Simulation summary

With rev-vdW-DF2, we obtain for SnS (space group F-43m) a ΔE relative to Pnma of 356.2 meV atom⁻¹.
With MACE-MPA-0 (machine-learned potential), we obtain for rutile-type TaO2 a heat of formation of -2.74 eV/atom.
With HSE06, we obtain for Pb2TiRuO6 (space group I4/m) a largest single-site spin moment (m_max) of 1.171 μB.
With LDA, we obtain for Cr2AsBr2I (space group Pmm2) a cell volume per atom of 23.7 Å^3/atom.
Calculations on NbSnS2Se2 (space group P3m1) (+1.6% biaxial strain in the (0001) plane) with r2SCAN+rVV10 yield a computed band gap Eg of 0.00 eV.
Calculations on Cd5ZnS6 (space group R3) with PBE+D3(BJ) yield a CBM effective mass of 0.14 m0.
Calculations on Sr2TiNbO6 (space group P4/mmm) (-2.4% [001] uniaxial strain) with PET-MAD-S 1.6 (machine-learned potential) yield a cell volume per atom of 12.4 Å^3/atom.
With PBEsol, we obtain for MgCdTe2 (space group R3m) a softest optical mode frequency at q = 0 (negative if unstable) of 33.68 1/cm.
With WC, we obtain for SrSe2 (space group I4/mmm) (remark: doubtful: the gap is so narrow that the bands may be inverted) a hole effective mass mh* harmonically averaged over directions of 0.630 m0.
With PBE+D3(BJ), we obtain for CdHgBiF (space group P-6m2) a cell volume per atom of 29.1 Å^3/atom.
Calculations on ScCu3In2O6 (space group C2/m) with PBEsol yield a CBM effective mass of 0.54 m0.
With revTPSS, we obtain for Li2TiTeO6 (space group R3) (in the Li2ZrTeO6 lattice) a CBM effective mass of 0.91 m0.
Calculations on CsMnMo2O8 (space group P-1) with r2SCAN yield a largest single-site spin moment (m_max) of 3.700 μB.
With RPBE, we obtain for Zr2PtNi (space group P4/mmm) a near-Fermi-level density of states (DOS, window half-width ≈ 0.2 eV) of 1.167 states/eV per atom and a ⟨vF⟩ of 3.839 10⁵ m/s.
Calculations on CsBr2Cl (space group P4/mmm) with PBEsol yield a cell volume per atom of 46.0 Å^3/atom.
Calculations on Mo3ReS5Se3 (space group P3m1) (+2% uniaxial strain along [1-100]) with PBE+D3(BJ) yield a mean lateral strain ε_lat of -0.396 %.
Calculations on WReS4 (space group P-6m2) (under an applied pressure of 2 GPa) with rev-vdW-DF2 yield an a-axis length of 3.145 angstrom, a lattice constant c of 11.97 angstrom, a density of 8.069 g/cm^3, an avg. NN distance rNN of 2.407 angstrom, a distance from tungsten to the closest atom in its first coordination shell of 2.410 angstrom and a first-shell W bond distance (max.) of 2.410 angstrom.
Calculations on ScGaP2 (space group P3m1) with RPBE yield a hole effective mass mh* harmonically averaged over directions of 0.342 m0.
Calculations on TaNO (space group C2/m) (-1.6% uniaxial strain along [100]) with PBEsol yield a CBM effective mass of 1.20 m0.
With MACE-MPA-0 (machine-learned potential), we obtain for cubic CdTe (+0.8% [001] uniaxial strain) a cell volume per atom of 36.9 Å^3/atom. When unstrained CdTe (F-43m) is measured, the volume is 34.01 Å³/atom (diffraction).
With LDA, we obtain for epsilon-InSe a cell volume per atom of 28.2 Å^3/atom.
With r2SCAN+SOC, we obtain for TaZn2 (space group Fd-3m) (-1% [111] uniaxial strain) a total DOS at the Fermi energy of 0.383 states/eV per atom, an E(ε) − E(0) of 1.208 meV atom⁻¹ and a σ (uniaxial, tension positive) of -2.702 GPa.
Calculations on HfZrCN (space group P4/mmm) with PW91 yield a cell volume per atom of 12.4 Å^3/atom.
With PBE, we obtain for Nb2AsP (space group Imm2) (+3.6% [100]/[010] shear strain) an E(ε) − E(0) of 11.88 meV atom⁻¹ and a shear component of the stress tensor of 6.266 GPa.